Simulation summary

With PBEsol, we obtain for bunsenite (nickel oxide) (remark: not the ground state; doubtful; without LO-TO splitting) a highest optical phonon frequency at Γ of 338 cm^-1. When it is measured, the highest zone-centre phonon is 399 cm⁻¹ (at room temperature, by infrared reflectivity, on a single crystal).